First-principles data

crystal	space group	system	functional	theoretical E_gap [eV]	expt.
CdSnZn2Te4	I-4	-	LDA (VWN)	0.25	-
Ga2S2Te	I41md	+0.5% uniaxial strain along [100]	PBEsol	1.98	-
hexagonal ReUB3	P6_3/mmc	-	HSE06	0.00	-
BaNb3O8	C2/m	-	LDA	0.00	-
AgGaGeSe4	I-4	-	GAM	1.12	Ag0.5Ga0.5Ge0.5Se2 (alloy, I-42d): band gap 2.01 eV (UV-Vis diffuse reflectance)
orthorhombic Ir13Fe3	Amm2	-	PBEsol	0.00	-
rhombohedral SnPb4Se2Te3	R-3m	-	WC	0.41	-
orthorhombic CS2	Pbcn	P = 6 GPa	evGW@r2SCAN	3.77	-
PtAg6	I4/mmm	-	HSE06	0.00	-
MgHg4Zn3Se8	P3m1	on the lattice of MgHg4Zn3S8	HSE06	1.18	-
tetragonal Mn3BeTe4	P-4m2	uniaxial strain ∥ [110]: +2.25%	B1WC	2.45	-
Nb4CO2N	P4/mmm	-	PBEsol	0.00	-
monoclinic Cd4Cu2La3	C2/m	-	HSE06	0.00	-
Ca3CdS4	Pmmm	-	r2SCANh	3.31	-
rhombohedral ordered MoS1.5Se0.5	R3m	-	HSE06+D3(BJ)	0.55	MoS1.5Se0.5 (alloy, P63/mmc): optical gap 1.79 eV (1 layer, photoluminescence)
Ag2TiSe3	Cmc21	on the lattice of Ag2SnSe3	HSE06	1.33	-
monoclinic SnS2	P2_1/c	-	r2SCANh+SOC	3.06	SnS2 (2H, P-3m1): band gap 2.2 eV (indirect)
rhombohedral HfPbS3	R3c	-	HSE06	1.91	-
tetragonal Al3NiCuPt3	I4mm	-	r²SCAN	0.00	-
VCrP8	C2	-	PBEsol	0.00	-
orthorhombic ordered Hg0.25Zn0.75S	Amm2	atomic ordering with Ima2 symmetry	HSE06	2.15	-
PtAg2Au2	Cm	-	HSEsol	0.00	-
rhombohedral AlCuAg2Sc4	R-3m	-	r²SCAN	0.00	-
NaMgSb	P4/nmm	+2% uniaxial strain along [110]	WC	1.07	-
Cs2ZnCl3F2	Amm2	-	r²SCAN	0.00	-
monoclinic Cu2B2SSe3	C2	ordered, space group C2, 42% unlike pairs	HSE06	2.42	-
Ru2NiCuAl2	P4mm	at 10 GPa	PBEsol	0.00	-
hexagonal Ni5Mo	P-62m	P = 15 GPa	LAK	0.00	-
KCNSe	Pbcm	-	HSE06@PBE	4.61	-
tetragonal NbHfPb2O6	I4/mmm	-	HLE17	0.00	-
Zn2Hg2SSe3	R3m	-	PBE0	1.31	-
trigonal MnMgF6	P312	-	HSE06	4.95	-